{"formula": "Al3InAs4", "sg": "P-43m", "case": "+0.5% uniaxial strain along [110]", "xc": "GFN1-xTB (tight binding)", "cell volume per atom [Å^3/atom]": 23}
{"formula": "ordered Ge₀.₇₅Si₀.₂₅", "sg": "R3̄m", "case": "+3% shear deformation between [112̄0] and [11̄00]", "xc": "LDA", "computed band gap [eV]": 0.0}
{"formula": "Mn₃Ag₂Cu₅", "sg": "P4/mmm", "case": "(001) in-plane biaxial strain of -0.8%", "xc": "PBEsol", "DOS within ~0.2 eV of EF [states/eV per atom]": 0.616, "spin polarization near the Fermi level [%]": -55.04, "highest spin moment of any atom [Bohr magnetons]": 3.406}
{"formula": "zinc blende Si₀.₅Sn₀.₅", "xc": "optB88-vdW", "longitudinal sound velocity vl (polycrystalline) [km/s]": 4.859, "polycrystalline transverse sound velocity [km/s]": 2.949, "Debye temperature from elastic constants [K]": 318.3}
{"formula": "Ca₂TiSnO₆", "sg": "P4/mmm", "xc": "MACE-MPA-0 (machine-learned potential)", "lowest ω_opt(Γ) (< 0 if imaginary) [1/cm]": -217.1}
{"formula": "NiMoP", "sg": "P6̄2m", "xc": "PBE", "remark": "doubtful: it includes the strain energy of another functional's geometry", "heat of formation [eV atom⁻¹]": -0.2}
{"formula": "SnSi₃CGe₃", "sg": "Amm2", "xc": "PET-OMat-S (machine-learned potential)", "remark": "without LO-TO splitting", "ω_max(Γ) [1/cm]": 603}
{"formula": "Na2Si2O5", "sg": "P4/mmm", "case": "+0.5% biaxial strain in the (100) plane", "xc": "HSEsol", "computed Eg^dir [eV]": 4.439}
{"formula": "rock salt InN", "sg": "Fm3̄m", "case": "using the HfN cell parameters", "xc": "PET-OMat-S (machine-learned potential)", "B0 [GPa]": 253, "experiment": "unstrained InN (Fm-3m): bulk modulus 170 GPa"}
{"formula": "Hf2ZrTiO8", "sg": "I-4", "case": "+2.4% biaxial strain in the (100) plane", "xc": "PBEsol", "length of lattice vector c [Å]": 10.61, "mass per unit volume [g/cm3]": 7.749, "⟨dNN⟩ [Å]": 1.970, "shortest bond length from Ti to its first coordination sphere [Å]": 1.823, "longest Ti–X distance (X = first-shell neighbor) [Å]": 1.904}
{"formula": "AuSb₂", "sg": "Fm3̄m", "xc": "AM05+SOC", "DOS within ~0.2 eV of EF [states/eV per atom]": 0.330, "average vF [10⁵ m/s]": 10.74}
{"formula": "CoNi₃Si₈", "sg": "Cmmm", "xc": "PBEsol", "DOS within ~0.4 eV of EF [states/eV per atom]": 0.196}